| Formula | Space group | Case | Method | Cell volume per atom [Å3/atom] | measured |
|---|---|---|---|---|---|
| Rb3BiO3 | P213 | - | r2SCAN+rVV10 | 23.3 | - |
| ZnNd4Te3 | Pm-3m, no. 221 | - | r2SCAN+rVV10 | 30.9 | - |
| Pd2LaO4 | I41/a, no. 88 | nonmagnetic calculation | r2SCAN meta-GGA | 13.0 | - |
| NbCuK2Se4 | Fddd, no. 70 | - | HSEsol | 28.5 | - |
| IrZr6Sb2 | P-62m, no. 189 | - | r2SCAN meta-GGA | 21.9 | - |
| Ag2Cu3 | I4/mmm, no. 139 | - | r2SCAN meta-GGA | 13.8 | - |
| lutetium(III) selenide | Fddd, no. 70 | - | r2SCAN meta-GGA | 27.1 | - |
| PbCd2SiP4 | I-4, no. 82 | - | r2SCAN meta-GGA | 24.1 | - |
| copper diphosphide | P21/c, no. 14 | - | r2SCAN meta-GGA | 16.0 | volume = 16.14 Å³/atom (diffraction) |
| Nb8Cu2O21 | C2/m, no. 12 | - | r2SCAN meta-GGA | 11.0 | volume = 10.94 Å³/atom (223 K, diffraction) |
| MgUF6 | Fm-3m | - | r2SCAN meta-GGA | 18.1 | - |
| Al2Ge2O7 | C2/c, no. 15 | - | r2SCAN0 | 11.3 | volume = 11.39 Å³/atom (diffraction) |
| Sn2TiO4 | P42/mbc, no. 135 | - | r2SCAN meta-GGA | 15.4 | - |
| CoNa4O3 | Cc, no. 9 | - | r2SCAN+U | 14.5 | volume = 14.67 Å³/atom (diffraction) |
| Ti2Cr4O9 | Cc, no. 9 | - | r2SCAN+U | 10.1 | - |
| CuRhV6 | Pm-3, no. 200 | - | r2SCAN meta-GGA | 13.1 | - |
| GdInO3 | P63cm | - | r2SCAN meta-GGA | 14.4 | volume = 14.27 Å³/atom (273 K, diffraction) |
| In4Sb2S9 | P21/m, no. 11 | - | r2SCAN meta-GGA | 25.6 | - |
| CdSr3Li3 | Imm2, no. 44 | - | r2SCAN meta-GGA | 36.1 | - |
| Zn2HfO4 | P4122 | - | r2SCAN0 | 11.6 | - |
| Hg2La | P6/mmm, no. 191 | - | r2SCAN meta-GGA | 26.5 | volume = 25.83 Å³/atom (diffraction) |
| In3Te2S2 | C2/m | - | r2SCAN+rVV10 | 26.2 | - |
| ordered AgGaTe1.5S0.5 | C2, no. 5 | - | r2SCAN+rVV10 | 27.6 | - |
| WGd6O12 | R-3, no. 148 | - | HSE06 hybrid DFT | 14.1 | - |
| Ti4La3O12 | Amm2, no. 38 | - | r2SCAN+rVV10 | 12.3 | - |
| Al3PtLu3Ge2 | P-62m, no. 189 | - | r2SCAN+rVV10 | 18.5 | - |
| InHf2N | P63/mmc, no. 194 | - | HSE06 hybrid DFT | 16.8 | - |
| Ti6Sr2O11N2 | Cm, no. 8 | - | r2SCANh | 12.3 | - |
| SnMn2CaO6 | P21, no. 4 | - | r2SCAN+U | 11.0 | - |
| Tl3F5 | Pnma, no. 62 | - | r2SCAN0 | 18.7 | - |
| PdFe2MgO6 | R3, no. 146 | - | HSE06 hybrid DFT | 10.2 | - |
| Ge3As2O9 | P63/m, no. 176 | - | r2SCAN meta-GGA | 15.1 | - |